Simulation summary

## ordered Ba0.5Ca0.5WS4 in I-4
r2SCAN results
ΔEf: -1.16 eV atom⁻¹

## Ca4BiTe2Br in I4/mmm, under 2 GPa pressure
MACE-MPA-0 (machine-learned potential) results
lowest q = 0 optical phonon frequency ν_opt (minus sign if imaginary): 56.04 1/cm

## MgNb2Rh3 in P4/mmm
optB88-vdW results
calculated electronic band gap: 0.00 eV

## In4BPAs4 in Imm2
HISS results
remark: doubtful
calculated smallest direct gap: 0.590 eV

## MgWRh2 in P4/mmm
PBEsol+DMFT results
largest persistent d-electron local moment in the paramagnet: 0.041 μB
largest instantaneous d-shell moment m_inst: 1.174 μB
m*/m_band: 1.063

## ordered Si0.5Sn0.5 in Pmma, under 2 GPa pressure
HSE06 results
average volume per atom: 26.1 Å3/atom

## body-centered cubic Li, under uniaxial strain of -2.4% in the [001] direction
r2SCAN results
N(E) within ~0.2 eV of EF: 0.440 states/eV per atom
⟨vF⟩: 9.272 10⁵ m/s
Drude plasma energy ħω_p averaged over directions: 6.953 eV
unscreened plasma energy in the basal plane: 6.938 eV
c-axis unscreened plasma energy: 6.982 eV
orientation-averaged ρλ product: 9.674 10⁻¹⁶ Ω m²
measured: unstrained Li (Im-3m): plasma energy 6.4 eV (Drude fit to optical data)

## BeCdHgSe3 in P3m1, lattice fixed to that of BeCdHgS3
rMGGAC results
calculated electronic band gap: 1.79 eV

## ordered Cd0.25Hg0.75Se0.75Te0.25 in R3m
PET-MAD-S 1.6 (machine-learned potential) results
bulk modulus B0: 44 GPa

## ordered Rb2.5Na0.5CO3F in Pm
HSE06 results
calculated electronic band gap: 4.73 eV

## Mg2Ti2Au2AgZn in P-4m2
PBEsol results
C33: 138.5 GPa
C44: 82.49 GPa
Poisson's ratio from the Hill-averaged bulk and shear moduli: 0.328
longitudinal sound velocity vl (polycrystalline): 4.430 km s⁻¹
transverse acoustic velocity vT in polycrystalline form: 2.242 km s⁻¹
Debye temperature from elastic wave velocities: 293.9 K

## ordered In0.5Ga0.5S0.5Te0.5 in P-3m1, (0001) plane strained biaxially by -1%
r2SCAN+D3(BJ) results
a-axis lattice constant: 3.911 Å
unit-cell edge length c: 16.74 Å
ρ_calc: 5.154 g/cm3
⟨dNN⟩: 2.561 Å
min. In–1NN distance: 2.607 Å
longest In–neighbour distance in the first coordination sphere: 2.763 Å

## HfVSn in I4/mmm
BLYP results
ΔEf: -0.04 eV atom⁻¹

## GaAl2BN4 in I-4
r2SCAN results
conduction-band effective mass: 0.45 m₀

## AgCu2AsS4 in I-42m
r2SCAN results
lowest q = 0 optical phonon frequency ν_opt (minus sign if imaginary): 36.71 1/cm
κl,avg (300 K): 1.427 W/(m K)
phonon thermal conductivity perpendicular to the c-axis at 300 K: 1.547 W/(m K)
isotopically pure lattice thermal conductivity κ_pure at 300 K, averaged over x, y and z: 1.430 W/(m K)

## KTlH2Br4 in I422, lattice fixed to that of KTlH2Cl4
MS1 results
calculated electronic band gap: 3.77 eV